CsCl-type MgAg: calculated and measured properties

### Melting point
| source | value | notes |
|---|---|---|
| GGA-PBEsol | 1098 K | calculated |
| r²SCAN | 1065 K | calculated |
| expt. | 820 °C, or 1093 K | - |
| expt. | 1094 K | - |
| expt. | 840 °C, or 1113 K | body-centred cubic |

### Lattice constant a
| source | value | notes |
|---|---|---|
| MS2 | 3.289 Å | calculated |
| r²SCAN | 3.299 Å | calculated |
| GGA-PBEsol | 3.283 Å | calculated |
| r2SCAN+D4 | 3.292 Å | calculated |
| GGA-PBE | 3.333 Å | calculated |
| r2SCAN+rVV10 | 3.289 Å | calculated |
| r2SCAN0 | 3.308 Å | calculated |
| LDA | 3.235 Å | calculated |
| vdW-DF3-opt2 | 3.302 Å | calculated |
| rVV10 | 3.338 Å | calculated |
| PBE0 | 3.329 Å | calculated |
| revPBE | 3.37 Å | calculated |
| HSEsol | 3.292 Å | calculated |
| HSE | 3.329 Å | calculated |
| expt. | 3.31 Å | CsCl type, 298 K |
| expt. | 3.287 Å | CsCl type (B2) |
| expt. | 3.32 Å | B2 |
| expt. | 3.23 Å | diffraction |

### Resistivity at 300 K
| source | value | notes |
|---|---|---|
| GGA-PBEsol | 3.785 μΩ cm | calculated |
| r²SCAN | 3.753 μΩ cm | calculated |
| expt. | 4.873 μΩ cm | - |